DFT results

monoclinic AgCNS / r²SCAN / cell volume per atom 17.8 A^3/atom [experiment: volume 18.00 Å³/atom (293 K, diffraction)]
BaAg2InSe4 [I-42m] / DFT-LDA / cell volume per atom 25.4 A^3/atom
Ti4MoWSe2Te10 [Cm], -3% uniaxial strain along [010] / rVV10 / cell volume per atom 26.5 A^3/atom
Sr2PtAuGa12 [No. 139] / PET-OMat-S (machine-learned potential) / cell volume per atom 20.7 A^3/atom
BaSe2O [No. 113] / MACE-MPA-0 (machine-learned potential) / cell volume per atom 27.0 A^3/atom
Ru2Nb2C3 [No. 12] / MACE-MPA-0 (machine-learned potential) / cell volume per atom 11.8 A^3/atom
PtAuO2 [No. 10] / vdW-DF2 / cell volume per atom 16.0 A^3/atom
NiAgCu12Ge2 [No. 44], -3.6% biaxial strain in the (001) plane / GGA-PBEsol / cell volume per atom 11.7 A^3/atom
Nb2AlN [P63/mmc], +2.4% biaxial strain in the (10-10) plane / HSE / cell volume per atom 14.1 A^3/atom
distrontium iridium tetroxide [No. 123], -1% biaxial strain in the (100) plane / GGA-PBEsol / cell volume per atom 15.4 A^3/atom [experiment: unstrained Sr2IrO4 (I41/acd): volume 13.89 Å³/atom (diffraction)]
Pd5Cu3 [P4/mmm] / MEAM (force field) / cell volume per atom 13.2 A^3/atom
Zr2TiCo2Si3 [No. 36] / PET-MAD-S 1.6 (machine-learned potential) / cell volume per atom 14.8 A^3/atom
In2Ga5PSb6 [R3m] / r²SCAN / cell volume per atom 29.4 A^3/atom
RhCo4Ga5 [No. 123] / SevenNet-l3i5 (machine-learned potential) / cell volume per atom 12.4 A^3/atom
Ta3W2 [I4/mmm] / PET-MAD-S 1.6 (machine-learned potential) / cell volume per atom 17.1 A^3/atom
In3GaGe4O14 [No. 166] / r²SCAN / cell volume per atom 10.3 A^3/atom